- Na4CaFe3P4O16 (P-1): r2SCAN+U bulk modulus B0 90 GPa
- ordered Ga0.5Al0.5Sb (R3m): r2SCAN+rVV10 bulk modulus B0 57 GPa
- Sc2Zn4BaO8 (P2/m): r2SCAN bulk modulus B0 124 GPa
- ordered Sr0.25Ca0.75SbS2F (P1): r2SCAN bulk modulus B0 28 GPa
- VAuCu2Se4 (P-42c): r2SCAN bulk modulus B0 38 GPa
- TaReNiB2 (Imm2): PBEsol bulk modulus B0 328 GPa
- NiPrSbO6 (P312): r2SCAN bulk modulus B0 159 GPa
- Na3TaNb2O6 (P-6m2): r2SCAN bulk modulus B0 166 GPa
- Cs2LiPO4 (Cmc21): r2SCAN bulk modulus B0 33 GPa
- BeSm2O4 (Pna2_1): PBEsol bulk modulus B0 139 GPa
- LiNaK4P18 (P1): r2SCAN bulk modulus B0 16 GPa
- Nb2Zr (P6_3/mmc): r2SCAN+D4 bulk modulus B0 146 GPa
- Li3Ag4AuSi4P8 (P2): r2SCAN bulk modulus B0 80 GPa
- IrSrAs (P4/nmm): r2SCAN+rVV10 bulk modulus B0 41 GPa
- BeTiGe (P6_3/mmc): PBEsol bulk modulus B0 135 GPa
- Cd2PI (Pna2_1): r2SCAN bulk modulus B0 32 GPa
- WTiScC3 (P3m1): r2SCAN bulk modulus B0 264 GPa
- ordered Ra2BaHf2.5Ti0.5O9 (P-3m1): r2SCAN bulk modulus B0 170 GPa
- half-Heusler SnAuMg: r2SCAN bulk modulus B0 80 GPa
- Ni3MgB2 (Cccm): r2SCAN bulk modulus B0 205 GPa
- Be4CuLi (F-43m): r2SCAN bulk modulus B0 105 GPa
- AuCsSiP2 (Cmme): r2SCAN bulk modulus B0 28 GPa
- TaP (P-6m2): r2SCAN bulk modulus B0 211 GPa [experimental value: TaP (I41md): bulk modulus 225 GPa (synchrotron XRD in a diamond anvil cell)]
- Ta2AgB3 (Pmmn): r2SCAN+rVV10 bulk modulus B0 225 GPa
- Cu2AgLaCa2O6 (P4/mmm): r2SCAN bulk modulus B0 127 GPa
- InIrS3 (I41/amd): PBEsol bulk modulus B0 81 GPa
- FeKO2 (Pna2_1): r2SCAN+U bulk modulus B0 57 GPa
- Al3Mo2B2 (Cmmm): PBEsol bulk modulus B0 189 GPa
- NiMg4O5 (R-3m): r2SCAN+U bulk modulus B0 175 GPa
- Ti2ON (R-3m): r2SCAN bulk modulus B0 252 GPa
- Sc6O4Se5 (C2/m): r2SCAN+rVV10 bulk modulus B0 93 GPa
- Mo3ScKO8 (P6_3mc): r2SCAN+U bulk modulus B0 59 GPa